Simulation summary

Q: What does PBEsol give for tetragonal Ca₂MnCoO₆ [P4/mmm]?
A: The magnetic moment per atom is 0.5 μB/atom.

Task: estimate the SevenNet-l3i5 (machine-learned potential) result for rhombohedral LuYAg₆ [R3̄m] (remark: without LO-TO splitting).
Answer: top zone-centre optical mode 151 cm-1

Task: estimate the PBE+D3(BJ) result for trigonal CuInI₄ [P3̄m1].
Answer: density of states N(E) averaged over approximately E_F ± 0.4 eV 0.782 states/eV per atom

Q: What does r2SCAN give for cubic Ti₄C₃N [Pm3̄m] (+3% strain applied along the [001] axis)?
A: The density of states N(E) averaged over approximately E_F ± 0.2 eV is 0.209 states/eV per atom, the elastic strain energy is 12.32 meV atom⁻¹ and the uniaxial stress (+ tensile, − compressive) is 12.59 GPa.

Q: What does PBE+U give for tetragonal SrMg₅EuSi₃ [P4mm]?
A: The largest local spin magnetic moment μ_spin is 6.740 μ_B.

Q: What does PBE+D2 give for rutile-type silicon(IV) oxide (remark: doubtful: it includes the strain energy of another functional's geometry)?
A: The ΔE (vs. C2/c phase) is 75.48 meV atom⁻¹.

Task: estimate the PBE result for trigonal PbCd₅Se₆ [P3m1].
Answer: volume 31 Å³/atom

Q: What does GFN1-xTB (tight binding) give for monoclinic SnSi₃CGe₃ [Cm] (+1.2% strain applied along the [001] axis)?
A: The volume is 21 Å³/atom.

Q: What does PET-OMat-S (machine-learned potential) give for trigonal VNbCN [P3m1] ((112̄0) plane strained biaxially by -1.5%)?
A: The volume is 10 Å³/atom.

Task: estimate the HSE06@PBE result for Ca3NAs [Pnma].
Answer: calculated min. direct gap 1.910 eV

Q: What does PBEsol give for hexagonal Co₃Zn₂O₈ [P6₃mc] ((0001) plane strained biaxially by -1%)?
A: The volume is 10 Å³/atom.

Task: estimate the PET-OMAD-S (machine-learned potential) result for omega-titanium (-0.5% strain applied along the [112̄0] axis).
Answer: elastic strain energy 0.244 meV atom⁻¹ and uniaxial stress (+ tensile, − compressive) -0.875 GPa

Q: What does PBE+D3(BJ) give for cubic AsP₂ [Pa3̄]?
A: The density is 4.132 g/cm³, the nearest-neighbor distance averaged over all atoms is 2.268 Å, the unit-cell edge length a is 6.037 Å and the minimum pair distance r_min around As sites is 2.557 Å.

Q: What does PET-MAD-S 1.6 (machine-learned potential) give for orthorhombic InGaSb₂ [Ima2]?
A: The volume is 32 Å³/atom.

Task: estimate the revPBE result for monoclinic Mg₂CdZnSe₄ [Pm] (-2% strain applied along the [100] axis).
Answer: volume 27 Å³/atom

Task: estimate the PBE+U result for hexagonal EuCo₃Sn₂ [P6/mmm].
Answer: volume 18 Å³/atom

Q: What does LDA give for monoclinic TiGeSiO₆ [P2]?
A: The calculated min. direct gap is 4.277 eV.

Task: estimate the PBE+D3(BJ) result for 1T-TiTe2 [P-3m1] (+1% biaxial strain in the (0001) plane).
Answer: density of states N(E) averaged over approximately E_F ± 0.2 eV 0.470 states/eV per atom, mean magnitude of the group velocity on the Fermi surface 4.380 10⁵ m/s, elastic strain energy 1.624 meV atom⁻¹ and average in-plane normal stress (+ tensile, − compressive) 0.978 GPa

Q: What does PBEsol give for a sheet of HAlO2 (+2.4% uniaxial strain in its plane, at right angles to a shortest lattice vector, other dimensions held) (remark: doubtful)?
A: The minimum distance from O to its nearest neighbors is 0.974 Å.

Q: What does r2SCAN give for Y3PbC [Pm-3m]?
A: The unit-cell edge length a is 4.908 Å, the density is 6.825 g/cm³ and the nearest-neighbor distance averaged over all atoms is 2.657 Å.

Task: estimate the PBE+D3(BJ) result for monoclinic P₄O₃S₃ [C2] (remark: without LO-TO splitting).
Answer: top zone-centre optical mode 777 cm-1

Q: What does LDA give for monoclinic Pb₄S₃Te [Cc] (42% unlike-species pairs, P1 ordering) (remark: doubtful: it includes the strain energy of another functional's geometry)?
A: The formation energy per atom is -0.5 eV atom⁻¹.

In the lab, Ba3N (P63/mcm) shows a band gap of 0 eV (metallic, no gap).
Task: estimate the PBE+D3 result for hexagonal Ba₃N [P6₃/mcm].
Answer: calculated bandgap 0.0 eV

Task: estimate the MEAM (force field) result for 24R-carborundum ((0001) plane strained biaxially by +3%).
Answer: elastic strain energy 30.50 meV atom⁻¹ and average in-plane normal stress (+ tensile, − compressive) 15.00 GPa